formula  space group  case  observed  theory  remark  result
indium aluminum arsenide In2Al3As5  I-4m2, no. 119  -  -  DFT-LDA  -  volume per atom 24.3 Å³/atom
TaTi3CN  Cm  -  -  DFT (PBEsol)  -  formation energy -1.00 eV per atom
Ni-Au-Cu-Sn compound NiAu2CuSn2  Immm, no. 71  pressurized to 4 GPa  -  HSE06 hybrid DFT  without LO-TO splitting  ω_max(Γ) 201 cm^-1
Li2GeSe2Te  Imm2, no. 44  -  -  r2SCAN meta-GGA  -  effective mass of electrons 0.32 m0
Mo-Al compound Mo3Al  Immm, no. 71  -  -  DFT-LDA  -  formation energy -0.10 eV per atom
TlInSeCl6  I-4, no. 82  -2.4% [001] uniaxial strain  -  r2SCAN meta-GGA  -  volume per atom 26.9 Å³/atom
Ti-Cu-Al compound TiCu4Al  F-43m, no. 216  -  -  DFT (PBEsol)  -  average DOS within approximately ±0.2 eV of the Fermi level 0.922 states/eV per atom; Hill-averaged shear modulus G_H 62.93 GPa; Young's modulus (Voigt–Reuss–Hill average) 166.2 GPa; C11 207.8 GPa; C12 127.5 GPa; C44 85.08 GPa
cesium ytterbium chloride Cs2YbCl4  I4/mmm, no. 139  -0.75% biaxial strain parallel to (001)  -  HSE06 hybrid DFT  -  volume per atom 36.7 Å³/atom
Sn2CdO2Cl2  C2/m, no. 12  -  -  rVV10  -  formation energy -1.38 eV per atom
tantalum sulfide TaS2  R-3m, no. 166  +4.5% shear deformation between [11-20] and [1-100]  -  rev-vdW-DF2  -  average DOS within approximately ±0.2 eV of the Fermi level 0.503 states/eV per atom; mean magnitude of the group velocity on the Fermi surface 5.328 10⁵ m/s; strain-induced change in total energy 8.057 meV atom⁻¹; τ_shear 2.982 GPa
titanium niobium molybdenum oxide TiNbMo2O6  R3, no. 146  -  -  WC  -  average DOS within approximately ±0.2 eV of the Fermi level 0.636 states/eV per atom; spin polarization around the Fermi energy -23.52 %; maximum local spin moment 1.105 μ_B
Nb4AlSiN2  P-6m2, no. 187  -  -  PET-MAD-S 1.6 (machine-learned potential)  -  bulk modulus B_0 198 GPa
magnesium vanadium oxide MgV2O6  C2/m, no. 12  pressurized to 4 GPa  MgV2O6 (C2/m) at ambient pressure: volume 11.28 Å³/atom (diffraction)  PET-MAD-S 1.6 (machine-learned potential)  -  volume per atom 10.6 Å³/atom
sodium scandium bismuth oxide NaScBi2O6  R3, no. 146  -1.5% biaxial strain parallel to (0001)  -  r2SCAN+D3(BJ)  -  theoretical band gap 1.24 eV
wurtzite CdS  P6_3mc, no. 186  +2% [0001] uniaxial strain  -  PET-OMAD-S (machine-learned potential)  -  strain-induced change in total energy 1.980 meV atom⁻¹; uniaxial tensile stress (negative in compression) 1.328 GPa
Hf2SnS3Se3  R3  -  -  r2SCAN+rVV10  -  theoretical band gap 0.59 eV